Within rev-vdW-DF2, the (0001) surface of HgCl2 (space group P-3m1) is found to have an ionization energy of 7.7 eV.
Cd2As2O7 (space group Fd-3m) was studied in r2SCAN, where its formation energy equals -1.3 eV per atom.
Within PBE, ThGa2 (space group P6/mmm) is found to have a formation energy of -0.6 eV per atom. When ThGa2 (I41/amd) is measured, the formation enthalpy is -165.3 kJ/mol (298.15 K, high-temperature gallium solution calorimetry).
Within r2SCAN+rVV10, LuZrTe(100) (space group P4/nmm) is found to have a surface energy of 1.3 J/m².
Within the study of a molecule's splitting in DFT (r2SCAN, on a path from the gas that only a learned potential relaxed), La$_3$Au$_4$Ge$_4$(107) (space group Immm) (remark: on (107)) is found to have a barrier to splitting gaseous H2 in r2SCAN of 0.00 eV.
Within r2SCAN, Mg5Cu3Sb5 (space group P3m1) is found to have a density of 5.32 g/cm³, an energy above competing phases of 68 meV/atom, a cohesive energy of 2.83 eV/atom and a states at Fermi level of 0.30 per eV per atom.
Within r2SCAN, B1 VC is found to have a density of 5.87 g/cm³, an energy above competing phases of 72 meV/atom, a cohesive energy of 6.68 eV/atom and a states at Fermi level of 0.54 per eV per atom. In experiments on VC (Fm-3m), the density is 5.77 g/cm³ (specific gravity) and the cohesive energy is 338 kcal/mol, or 7.33 eV per atom.
Within r2SCAN, YBi3(AsO4)4 (space group P1) is found to have a depth of the self-trapped hole's level of 2.25 eV and a hole self-trapping energy of 0.69 eV.
Li$_2$Mg$_3$F$_8$ (space group C2/m) was studied in r2SCAN, where its volume equals 11 Å³ per atom.
KAgO (space group I4/mmm) was studied in r2SCAN, where its formation energy equals -0.9 eV per atom.
Cs$_2$Zr$_2$O$_5$ (space group C2/m) was studied in r2SCAN, where its magnetic moment equals 0.0 μB per atom.
ZrO2: monoclinic ZrO2 with 1 N, 1 Ti and 1 H added, and 1 Zr removed, in charge state −2, structure 2db0bf was studied in our DFT code (PBEsol), where its energy from the start equals -2.16 eV.
Lu$_2$Be$_2$SiO$_7$ (space group P$\bar{4}$2$_1$m) was studied in r2SCAN, where its formation energy equals -3.4 eV per atom.
Ti$_2$InB$_2$ (space group P$\bar{6}$m2) was studied in r2SCAN, where its magnetic moment equals 0.0 μB per atom.
Er$_2$MgNi$_2$(110) (space group P4/mbm) was studied in RPBE, where its adsorption energy of N by RPBE equals -1.06 eV.
ordered CuI$_{0.5}$Br$_{0.5}$ (space group P4/nmm) was studied in HSE06+D3, where its calculated band gap equals 2.5 eV.
BeZrTe (space group I4/mmm) was studied in r2SCAN, where its density equals 5.00 g/cm³, its energy above competing phases equals 597 meV/atom, its cohesive energy equals 4.08 eV/atom and its states at Fermi level equals 0.30 per eV per atom.
Ca$_2$TiS$_4$ (space group Cmm2) was studied in r2SCAN, where its energy above competing phases equals 51 meV/atom.
20-nm-thick silicon film containing 1×10²¹ phosphorus atoms/cm³ on a wafer with 1×10¹⁷ boron atoms/cm³ after 0.001 seconds at 1250 °C with 2.1 times as many interstitials was studied in VASP (r2SCAN) with the Fermi model, where its drive-in equals 13.3 nm, its sheet resistance equals 191 Ω/sq, its slope at the junction equals 0.892 nm/decade and its active dopant at the surface equals 33.8 10¹⁹ cm⁻³.
Within PBE saddles and defect formation energies, linear in coverage, Ag–1 at.% Cu alloy (200 nm grain size, Σ5(310) GBs) is found to have an activation energy of silver at the annealed coverage of 0.519 eV.
Within r2SCAN+rVV10, LiTl2AlF6 (space group Fm-3m) is found to have a calculated band gap of 4.8 eV.
Within RPBE, Zr$_4$NbTe$_4$(110) (space group I4/m) is found to have an adsorption energy of H by RPBE of -0.06 eV.
Within r2SCAN+rVV10, InOF (space group R$\bar{3}$m) is found to have a magnetic moment of 0.0 μB per atom.
BaGePoO6 (space group P312) was studied in r2SCAN+rVV10, where its density equals 6.19 g/cm³, its energy above competing phases equals 38 meV/atom and its cohesive energy equals 4.64 eV/atom.
a 10 µm, 7×10¹⁵ cm⁻³ doped 3C-SiC drift region was studied in Quantum ESPRESSO (PBE) (remark: an upper limit), where its log10 of the tunnelling current at breakdown equals -20 A/cm².
Within PBE, LaNiBi (space group P6$_3$/mmc) is found to have a calculated band gap of 0.0 eV.
BaAg$_2$Ge$_2$(112) (space group I4/mmm) was studied in PBE, where its surface energy equals 0.6 J/m².
CuInSe$_2$ with 10^18 zinc dopant atoms per cubic centimetre, synthesized at 600 °C with the anion share set to 0.9 and the copper share to 1 was studied in our DFT code (r2SCAN) (remark: in holes, at the solubility limit), where its log10 of the doping limit per cm³ equals 21.08.
Within r2SCAN, Mg$_2$AlO$_2$(BO$_3$) (space group Pbam) is found to have a volume of 9 Å³ per atom.
Sr$_3$Sb$_2$O$_3$ (space group P6$_3$) was studied in r2SCAN, where its volume equals 24 Å³ per atom.
Within r2SCAN+rVV10, the (102) surface of Ca3OsC (space group Pmmm) (remark: perhaps lowered by a distortion) is found to have a surface energy of 0.6 J/m².
Within r2SCAN, Cu$_2$Al (space group Cmcm) is found to have a density of 6.94 g/cm³, an energy above competing phases of 6 meV/atom, a cohesive energy of 4.02 eV/atom and a states at Fermi level of 0.28 per eV per atom.